Simulation summary

HSE06 gives SrAgSeF (space group P4/nmm) a bulk modulus K at the HSE06 level of 55 GPa, a G_HSE06 of 28 GPa and a Young's modulus calculated with HSE06 of 71 GPa.
r2SCAN+U predicts that spinel ZnIn2O4 (space group Fd-3m) has a crystallographic density D_x of 6.71 g cm⁻³.
r2SCAN+rVV10 predicts that ZnAgKTe2 (space group I-4m2) has an E_f of -0.61 eV atom⁻¹.
rev-vdW-DF2 predicts that matlockite-type SrIF has a calculated offset of the lowest direct gap above the band gap E_g in a free-standing single layer of 0.05 eV, an ionisation energy of a free-standing layer of 6.88 eV, a work function difference ΔΦ between the two faces of a free-standing layer of 0.00 eV, a calculated E_g(monolayer) − E_g(bulk) of 0.17 eV and a net sheet magnetisation of a free-standing layer of 0 μB per nm².
r2SCAN+U predicts that ULi3O4 (space group I4/mmm) has a crystallographic density D_x of 6.41 g cm⁻³ and a ΔE vs. competing phases of -37 meV atom⁻¹.
HSE06 predicts that Bi2TeSe2 (space group R3m) has a calculated band gap of 0.80 eV. As measured, Bi2TeSe2 (alloy, R-3m) has a band gap of 0.25 eV (ARPES at 10-80 K).
r²SCAN gives MoBi2 (space group I4/mcm) an average volume per atom of 23.7 A^3/atom.
r²SCAN predicts that FeS (space group I-4m2) has an E_f of -0.50 eV atom⁻¹. Experiment gives FeS (troilite, P-62c) a formation enthalpy of -101 kJ/mol (298.15 K).
r²SCAN predicts that InLaS2 (space group R-3m) has a r2SCAN electronic dielectric constant of 7.18.
HSE06 predicts that Cd3SeI4 (space group P1) has an average volume per atom of 40.6 A^3/atom.
r2SCAN+U gives CrCo2LiO4 (space group C2/c) a maximum local moment m_max of 2.60 μB, a magnetization of 1.43 T and an energy gain of the FM state over the most stable alternative spin configuration of 9 meV per magnetic atom.
r2SCAN+U predicts that NiRaO2 (space group Cmcm) has a crystallographic density D_x of 7.13 g cm⁻³ and a ΔE vs. competing phases of 47 meV atom⁻¹.